First-principles data

(11-20)-oriented 180° domain wall in Al0.667Y0.333N with the wurtzite structure, armchair inversion domain boundary, single random configuration of 240 sites by r2SCAN+rVV10 => mean bond length of Al (inside a domain) 1.935 Å, mean bond length of Y (inside a domain) 2.255 Å, mean bond length of Al (at the wall) 1.925 Å, mean bond length of Y (at the wall) 2.265 Å
Al in place of Zr paired with a vacancy of O at the 180° domain wall on (100) in polar orthorhombic (Pca21) ZrO2, with the tetragonal pattern kept and the polar layers in register, charge +1, defect at (0, 0, 0) and (0.25, -0.25, 0.25) of the non-polar parent's cell, 3-fold O site, one defect per 51 Å² of wall by HSE06 on r2SCAN+rVV10 geometries (remark: not checked against measurements; the defect partly reverses its neighbours; the wall slides freely from some places; the fixed cell favours places midway through a step; uncorrected for its images' field, which can attract the wall) => binding energy to the wall (positive if they attract) 0.149 eV
M-phase (P21/c) Hf0.5Zr0.5O2 (110) film with 8 layers of metal ions and vacuum on both sides, layered Hf/Zr ordering, 3 adsorbed H2O per face, 38 Å² surface cell by one-shot HSE06 on r2SCAN+rVV10 orbitals and geometries (remark: not checked against measurements; sensitive to the arrangement of H) => change in ionisation energy from the bare film (from the bulk band edge, mean of both faces) 0.04 eV
m-phase ZrO2 (P21/c) containing yttrium at 3.12% and tantalum at 3.12% of all cations, σ = 0, single SQS configuration, Zr30YTaO64 by r2SCAN+rVV10 (remark: not checked against measurements) => shortest edge of the pseudocubic cell 5.130 Å, middle edge of the pseudocubic cell 5.235 Å, longest edge of the pseudocubic cell 5.287 Å
amorphous HfO2, one N2 molecule, at one cell's bottleneck, centred 1.59 Å from the nearest atom of the undisturbed glass, closest contact N to Hf 2.22 Å, at the transition state by r2SCAN+rVV10 (remark: a learned potential made the glass; bonds of the glass change; for the intact gas, which may also react with the glass; the gas only turns or shifts at the saddle; a lower path may be missing) => harmonic wavenumber of the guest with the glass held still (highest mode) 2490 cm-1, harmonic wavenumber of the guest with the glass held still (2nd highest mode) 460 cm-1, harmonic wavenumber of the guest with the glass held still (3rd highest mode) 420 cm-1, harmonic wavenumber of the guest with the glass held still (4th highest mode) 330 cm-1, harmonic wavenumber of the guest with the glass held still (5th highest mode) 290 cm-1
initially bare monoclinic ZrO2 (-111) surface after exchanging 3.0 O nm⁻² for 2 Cl apiece, reaction O(surface) + Cl2(g) → 2 Cl(surface) + 1/2 O2(g), A = 1.33 nm² per surface cell by HSE06//r2SCAN+rVV10 (remark: not checked against measurements) => mean reaction energy (from zero up to this coverage) -0.84 eV
clean Si-Co-Si trilayer-terminated CoSi2(111), surface Si atom (bonded to 3 Co and Si, and to Si of the adsorbate; level with the adsorbate-free surface's top heavy atom) beside intact adsorbed SiCl2, surface coverage 0.91 nm⁻² by RPBE ΔSCF on r2SCAN+rVV10 geometries (remark: its lab check passed, but had no case like this) => core-level Si 2p3/2 binding energy (from the Fermi level, calibrated to one measured line) 98.90 eV, core-level Si 2p3/2 binding-energy shift (relative to the substrate's own line) -0.59 eV
AlSb, point defect H_i, defect charge -1, concentration 1e20 cm⁻³, carrier-phonon scattering not included by PBEsol (partly with r2SCAN force constants) + T-matrix and Boltzmann transport (remark: the same calculation in r2SCAN missed its lab check on dopants that give free carriers; the defect's scattering is probably a little low) => lattice thermal conductivity at 300 K (with only the defect's force-constant change, as if it had no mass) 23.4 W/(m K)
gas-phase reaction Sn(NEtMe)4 + NH3 → Sn(NH2)(NEtMe)3 + HNEtMe by ωB97M-V//PBE0-D3(BJ) (remark: not checked against measurements) => reaction enthalpy at 298 K -0.8 kJ/mol, Gibbs energy of reaction at 298 K and 1 bar -12 kJ/mol, Gibbs energy of reaction at 500 K and 1 bar -22 kJ/mol, Gibbs energy of reaction at 700 K and 1 bar -32 kJ/mol
ZnO, point defect Mn_Zn, M_tot = 3 μ_B at q = +2, M_tot = 4 μ_B at q = +1 by DD-r2SCAN (remark: the carrier changes its orbital on the way; such barriers missed their lab check, and real ones can be far lower) => classical capture barrier from the configuration-coordinate curves (hole capture at charge +1) 0.11 eV
the aqueous cleavage of the Si-O bond of Si(OSiH3)2(OCH3)-OSiH3 (a cluster model of SiO2) by HF with H3O⁺, 3 further explicit waters, etchant at 1 mol/L, its parts already together, associative path by r2SCAN-D4/SMD//B3LYP-D4 (remark: this method missed its lab check; the change with temperature is unreliable) => log10 of the Eyring rate per bond in s⁻¹ (80 °C, 1 mol/L of preassociated etchant) 2.1
gas-phase ion-pair formation e⁻ + V(NEtMe)4 → V(NEtMe)3⁻ + NEtMe⁺ (rearranged) + e⁻ by r2SCAN-D4//ωB97X-D3(BJ) (remark: not checked against measurements) => thermochemical threshold energy at 0 K 7.83 eV
Si(001)-(2×1) with all other surface sites capped by H, reaction F* + H* → HF(g) (recombinative desorption) at the two atoms of one dimer (Ge-F and Ge-H), lateral cell area of 2.36 nm² by r2SCAN+rVV10 => zero-point correction to the activation barrier -0.08 eV, zero-point correction to the reaction energy (to the separated products) -0.02 eV
gas-phase reaction WF6 + cyclo[OSiH2OSiH2OSiH2OSiH2] → W(OSiH2OSiH2OSiH2OSiH2F)F5, second reactant: a molecular model of a siloxane ring of four Si; surface modeled: silica by transition-state theory with Eckart tunneling on r2SCAN-D4//ωB97X-D3(BJ) (remark: not checked against measurements; part of the path wasn't followed, so the barrier may be higher) => log10 of the rate constant in cm³ molecule⁻¹ s⁻¹ (100 °C, high-pressure limit) -26.6, log10 of the rate constant in cm³ molecule⁻¹ s⁻¹ (200 °C, high-pressure limit) -24.3, log10 of the rate constant in cm³ molecule⁻¹ s⁻¹ (300 °C, high-pressure limit) -22.7, log10 of the rate constant in cm³ molecule⁻¹ s⁻¹ (400 °C, high-pressure limit) -21.6
anatase TiO2 supercell of 12 formula units with 2 Ti replaced by In and 1 O vacancy, most stable configuration found, fully relaxed cell, P1 symmetry by PBEsol (remark: not checked against measurements) => lowest zone-center optical phonon (35-atom cell, no LO-TO splitting) 76 cm-1, highest zone-center optical phonon (35-atom cell, no LO-TO splitting) 869 cm-1
CH2NCCH/Ru(10-11) by detailed balance with unit sticking on rev-vdW-DF2 (remark: this method missed its lab check on binding energies) => log10 of the desorption rate constant in s⁻¹ (200 °C) -29.3, log10 of the desorption rate constant in s⁻¹ (300 °C) -20.8, log10 of the desorption rate constant in s⁻¹ (400 °C) -14.9
a-InGaZnO4 (low density, 5.53 g/cc), O atom (bonded to 2 Ga and 1 Zn; 2.95 Å from the defect) at an O vacancy (charge +2; the missing O was bonded to 3 In and 1 Ga; nearest metals Ga at 2.1 Å, In at 2.4 Å, In at 2.4 Å, In at 2.6 Å and In at 3.1 Å) by r2SCAN (remark: not checked against measurements; a learned potential made the glass; without the cell's charged background, about 0.2 eV higher per unit of positive charge; with the core hole its sign may differ) => initial-state O 1s binding-energy shift (relative to its element's mean in the defect-free film) 0.54 eV, initial-state O 1s binding-energy shift (relative to the same atom without the defect) 0.37 eV
NiSi2, [11-2]-oriented open step edge on the (111) face, fluorite structure, unreconstructed, terrace ending in a whole Si-Ni-Si layer, one layer high, from the vicinal (132) surface with terraces 7.6 Å wide, lowest-energy edge termination in PBEsol at midway chemical potentials, whose least coordinated atom is Si with 5 neighbours, stoichiometric, mean over the Si atoms with 7 neighbours within 2.80 Å by PBEsol => outward displacement from the bulk site (normal to the vicinal surface) -0.03 Å, mean change in its bond lengths from the bulk -0.7 %
amorphous Ga-Zn oxide (Ga:Zn = 1:5), Zn atom (bonded to 4 O at 1.90 to 2.30 Å), defect-free, quenched sample 1 by r2SCAN (remark: such values missed their lab check; a learned potential made the glass) => quadrupole coupling C_Q of ⁶⁷Zn 32.7 MHz, field-gradient asymmetry η 0.59
the gas-phase ion-pair formation e⁻ + InCl2(NEtMe) → InCl(NEtMe)⁺ (rearranged) + Cl⁻ + e⁻ by B2GP-PLYP-D3(BJ)//ωB97X-D3(BJ) (remark: not checked against measurements) => thermochemical threshold energy at 0 K 7.07 eV
SiClI* → SiCl* + I* on C49 TiSi2(021) (Si-terminated, a < c < b setting) by r2SCAN+rVV10//rev-vdW-DF2 (remark: not checked against measurements) => reaction energy (each species adsorbed separately) -0.89 eV
single phosphorus solute atom on a substitutional site 3.1 Å below the (100) surface of tungsten by r2SCAN+rVV10 on rescaled rev-vdW-DF2 geometries (remark: the same calculation in rev-vdW-DF2 missed its lab check on pure metals) => substitution energy (P taken from gaseous PH3 minus 3/2 H2, W returned to solid W) 1.21 eV, segregation energy (from the like site 4.6 Å deep, negative if this site is favored) -0.61 eV
Cl-terminated Si(100)-(2×1) (one Cl per dimer atom), etch step (*Si)2(*SiCl)SiCl + HCl(g) → (*Si)2SiCl2 + *SiHCl (HCl breaking the Si-Si dimer bond; biaxially strained by +2%), 1.23 nm² slab model by HSE06-D3(BJ)//r2SCAN+rVV10 with a ωB97M-V cluster correction (remark: r2SCAN+rVV10 missed its lab check on barriers; a lower path may exist) => activation barrier (from the adsorbed state) 1.86 eV, transition-state energy (relative to the separated reactants) 1.72 eV, reverse barrier 2.15 eV, overall barrier (largest rise from any state to a later one) 1.86 eV
clean RuAl(110) slab, surface Ru atom (bonded to 6 Al and 4 Ru, and to Al of the adsorbate; level with the adsorbate-free surface's top heavy atom) beside reacted AlMe2Cl (split into C2H6Al (on Ru) and Cl (on Al and Ru)), surface coverage 1.00 nm⁻² by PBEsol ΔSCF on r2SCAN+rVV10 geometries (remark: its lab check passed, but had no case like this; other products may be lower) => core-level Ru 3d5/2 binding-energy shift (relative to the substrate's own line) -0.03 eV
N2H4 adsorbed on α-cristobalite SiO2(101) with 4.9 Si-CH3 per nm², coverage 0.61 per nm², intact by r2SCAN+rVV10 => shortest nonbonded distance from adsorbate N to surface H 2.32 Å, largest change in N-N bond length on adsorption 0.009 Å, largest change in N-H bond length on adsorption 0.006 Å
gaseous GeCl2(py), name: dichloro(pyridine)germanium by ωB97M-V//ωB97X-D3(BJ) => C 2p share of the extra electron's orbital in the relaxed anion 73 %, N 2p share of the extra electron's orbital in the relaxed anion 22 %, root-mean-square radius of the extra electron's orbital in the relaxed anion 2.0 Å
the gas-phase reaction WCl6 + NH3 → WCl5(NH2) + HCl by r2SCAN-D4//PBE0-D3(BJ) (remark: not checked against measurements) => reaction enthalpy at 298 K 10.4 kJ/mol
aqueous cleavage of the Si-O bond of Si(CH3)3-OSi(OH)3 (a cluster model of a silylated oxide or low-k film) by OH⁻ with N(CH3)4⁺, associative mechanism, 3 additional explicit waters, preformed etchant complex at 1 mol/L by ωB97M-V/SMD//B3LYP-D4 (remark: this method missed its lab check; the change with temperature is unreliable) => Gibbs energy barrier at 80 °C (largest rise from the reactants or any minimum reached first) 84.0 kJ/mol, log10 of the Eyring rate per bond in s⁻¹ (80 °C, 1 mol/L of preassociated etchant) 0.4
MoO2(NH2)Cl2(ad) → MoO2(HCl)(NH)Cl(ad) step on the Mo/N termination of β-Mo2N(001) by optB88-vdW//rev-vdW-DF2 (remark: the same calculation in rev-vdW-DF2 missed its lab check) => activation barrier from the adsorbed reactant 1.47 eV
OH adsorbed on Ru/Si-terminated CsCl-type RuSi(110) by optB88-vdW//rev-vdW-DF2 (remark: the same calculation in rev-vdW-DF2 missed its lab check) => formation energy (against H2O(g) and H2(g)) -0.59 eV
freestanding (001)-oriented brookite (Pbca) TiO2 film 6 cation layers thick, H2O adsorbed on both surfaces at 5 per 50 Å² each, indexed to lattice parameters 9.2, 5.4 and 5.1 Å by PBEsol on r2SCAN+rVV10 geometries (remark: not checked against measurements; these methods wrongly put other TiO2 phases below rutile) => energy relative to the bulk rutile (P42/mnm) phase and free H2O at 0 K -177.3 meV per cation, energy of the crystal that it was cut from relative to the bulk rutile (P42/mnm) phase -41.9 meV per cation
potarite (HgPd) (P4/mmm, No. 123) by r2SCAN => lattice constant a 3.049 Å, lattice constant c 3.764 Å; vs lab value: a = 3.026, c = 3.702 Å (X-ray diffraction)